DFT results

crystal	space group	case	functional	remark	calculated bandgap energy [eV]	experiment
monoclinic SrCF	C2/m, no. 12	(001) in-plane biaxial strain of -3%	DFT-HSE06	-	5.16	-
K2PbTa2O7	I4/mmm	-	DD-RSH-CAM	-	4.49	-
monoclinic Ge6Si5C5	Cm, no. 8	-	DFT-r2SCAN	-	0.00	-
monoclinic ScNa2SbTe4	P2/m, no. 10	-	DFT-HSE06	-	1.44	-
rhombohedral Pt2Ge3Se5	R-3m, no. 166	pressure: 12 GPa	AM05	-	0.00	-
cubic PbSiO3	Pm-3m, no. 221	-	DFT-HSE06	-	2.83	-
In5GaP3Sb3	P3m1	-1.2% uniaxial strain along [0001]	SG4	-	0.00	-
orthorhombic MoV4Hf	Cmmm, no. 65	-	DFT-r2SCAN	-	0.00	-
rhombohedral AlGa3Zn2O8	R-3m, no. 166	-	DFT-r2SCAN	-	3.52	-
LaF2I	R-3m	-	EV93	-	2.87	-
tetragonal Hg3CdTe4	I-42m, no. 121	(100) in-plane biaxial strain of +2%	DFT-PBEsol	-	0.00	-
tetragonal NiPt2Fe	P4/mmm, no. 123	(001) in-plane biaxial strain of -0.75%	DFT (LDA)	-	0.00	-
Pt2Si	P-62m	+4.5% shear strain between [1-100] and [11-20]	DFT-HSE06	-	0.00	-
Mg3Zn2Se2Te3	Imm2	-	DFT-HSE06	-	2.61	-
Mg2PSb3	Cmc21	-	PBE0	-	1.29	-
hexagonal Zr3YN4	P6_3/mmc, no. 194	-	DFT-r2SCAN	-	0.00	-
monoclinic Sn4SeS3	Cm, no. 8	ordering with Cm symmetry, 50% of pairs unlike	rev-vdW-DF2	-	0.37	SnS0.75Se0.25 (alloy, orthorhombic, Pnma): smallest direct gap = 1.2 eV (film, UV-Vis transmission)
triclinic GaIn2Zn2Ge	P1, no. 1	(001) in-plane biaxial strain of +1.6%	HISS+SOC	-	0.00	-
Lu2Br5	P21/m	-3% uniaxial strain along [010]	HISS	-	0.00	-
rhombohedral ZnCd6S2Se5	R3m, no. 160	(0001) in-plane biaxial strain of -3.6%	MS0	-	0.93	-
rhombohedral Ag3K2FrSb2	R-3m, no. 166	-	DFT-HSE06	-	1.62	-
Cu2HgTiS4	I-42m	-	DFT-PBEsol	-	0.35	-
monoclinic Ga4AgCuPt2	Pm, no. 6	-	DFT-PBEsol	-	0.00	-
Ru4CoNi3	Imm2	at 10 GPa	BEEF-vdW	-	0.00	-
tetragonal Cu2La2S5	P4_2/m, no. 84	-	DFT-HSE06	-	0.00	-
orthorhombic CdK2Ge	Cmcm, no. 63	pressure: 2 GPa	DFT-HSE06	-	0.34	-
orthorhombic PtZrSi	Pnma, no. 62	uniaxial strain ε = +2.4% along [100]	DFT-PBEsol	-	0.00	-
trigonal InTe2	P-3m1, no. 164	(10-10) in-plane biaxial strain of +0.5%	HSEsol	-	0.00	-
Hg3Be2S5	R3m	-3% uniaxial strain along [0001]	DFT-PBEsol	-	0.32	-
monoclinic C12H8AuN5O3	C2, no. 5	-	HSE06+D3(BJ)	-	2.39	-
tetragonal PtCoLaSi2	P4/nmm, no. 129	spin-polarized, FM	DFT-HSE06	-	0.00	-
hexagonal PtCaS3	P6_3/mmc, no. 194	-	DFT-PBEsol	doubtful: the gap is so narrow that the bands may be crossed or inverted	0.10	-